Calculated properties

Crystal  Symmetry  Case  observed  Method  Calculated band gap Eg [eV]
TiSi2N4  I-42d  on the lattice of GeSi2N4  -  GFN1-xTB (tight binding)  1.05
2H-tungsten diselenide  P6_3/mmc  -4.5% uniaxial strain along [0001]  unstrained WSe2 (P63/mmc): band gap 1.2 eV (indirect)  GFN1-xTB (tight binding)  0.75
GaAlNP  Pmc2_1  -  -  GW (G0W0 from PBEsol)  1.10
AlNbO4 (aluminum niobate)  Cmmm  +3% uniaxial strain along [001], other dimensions held  -  DFT (LDA)  1.51
Li3As (lithium arsenide)  Fm-3m  -  -  DFT-PBEsol  1.15
vacancy-ordered double perovskite cesium tellurium chloride  Fm-3m  -2.4% uniaxial strain along [110], other dimensions held  unstrained Cs2TeCl6 (Fm-3m): optical gap 3.15 eV (powder, 300 K, UV-vis absorption)  DFT (r2SCAN)  2.92
LaYAl2O6  R32  -  -  DFT (LDA)  4.46
ScInN2  R-3m  at 2 GPa  -  DFT-PBE  1.91